At the LDA level, hexagonal gallium(III) nitride (at 16 GPa) shows a V/N of 10.5 Å³ per atom. In the lab, GaN (P63mc) at ambient pressure shows a volume of 11.52 Å³/atom (diffraction).
According to PET-OMat-S+D3(BJ) (machine-learned potential), ZrS2 (P-3m1) (-2.25% biaxial strain in the (0001) plane) has a V/N of 21.0 Å³ per atom.
According to PBEsol, MnFePd3Ni3 (Pmmm) (+0.8% uniaxial strain along [010]) has a V/N of 12.6 Å³ per atom.
According to PET-OMat-S (machine-learned potential), W3Mo2 (Fmmm, No. 69) has a V/N of 16.0 Å³ per atom.
According to PET-OMAD-S+D3(BJ) (machine-learned potential), alpha-titanium nitride bromide (Pmmn, No. 59) (-0.75% biaxial strain in the (001) plane) has a V/N of 16.9 Å³ per atom. When unstrained TiNBr (Pmmn) is measured, the volume is 18.26 Å³/atom (diffraction).
At the PBE level, TiSiC2 (P3m1, No. 156) shows a V/N of 11.8 Å³ per atom.
According to r2SCAN, TiOsSb (P31m) has a V/N of 18.2 Å³ per atom.
At the PBEsol level, CoNi2Si6 (I4/mmm, No. 139) (at 1.5 GPa) shows a V/N of 12.6 Å³ per atom.
At the MACE-MPA-0 (machine-learned potential) level, Sc4CuAgAl2 (P4/mmm) (+1% biaxial strain in the (001) plane) shows a V/N of 19.6 Å³ per atom.
According to PBEsol, willemite-II trisilicon tetranitride (+2.4% biaxial strain in the (111) plane) has a V/N of 10.0 Å³ per atom. Experiment gives unstrained Si3N4 (P63/m) a volume of 10.40 Å³/atom (295 K, diffraction).
At the GFN1-xTB (tight binding) level, SbGa4PAs4 (Cm) shows a V/N of 24.5 Å³ per atom.
According to PBE+rVV10L, Sn2SeTe (Amm2, No. 38) (+3% biaxial strain in the (001) plane) has a V/N of 30.8 Å³ per atom.
According to rev-vdW-DF2, Pt3TeSe5 (P31m, No. 157) (-3% uniaxial strain along [11-20]) has a V/N of 21.3 Å³ per atom.
At the r2SCAN level, KNbWO6 (Imma, No. 74) shows a V/N of 15.4 Å³ per atom.
At the SevenNet-l3i5 (machine-learned potential) level, CdHgV2O7 (C2, No. 5) shows a V/N of 15.3 Å³ per atom.
At the PBEsol level, chalcopyrite zinc tin antimonide (+2.4% biaxial strain in the (001) plane) shows a V/N of 31.8 Å³ per atom.
At the PET-OMat-S (machine-learned potential) level, TiBiFe2O6 (R3, No. 146) (at 9 GPa) shows a V/N of 11.4 Å³ per atom.
According to rev-vdW-DF2, CdSnO2 (P21/m, No. 11) has a V/N of 17.3 Å³ per atom.
At the MACE-MPA-0 (machine-learned potential) level, RbFeCl3 (P63/mmc) (-2% biaxial strain in the (0001) plane) shows a V/N of 25.6 Å³ per atom.
According to PET-OMat-S (machine-learned potential), Ni3Fe (R-3m, No. 166) has a V/N of 11.0 Å³ per atom. In experiments on Ni3Fe (Pm-3m), the volume is 11.14 Å³/atom (diffraction).
At the PBE level, CdZnO2 (R3m, No. 160) shows a V/N of 14.6 Å³ per atom.
At the PET-OMat-S (machine-learned potential) level, Na3Hg (Fm-3m, No. 225) shows a V/N of 29.6 Å³ per atom.
According to PET-OMat-S (machine-learned potential), Ba4OBr6 (P63mc) (-2.25% uniaxial strain along [0001]) has a V/N of 34.8 Å³ per atom.
At the r2SCAN level, Li2InPb (Fm-3m) (+2% biaxial strain in the (001) plane) shows a V/N of 20.9 Å³ per atom.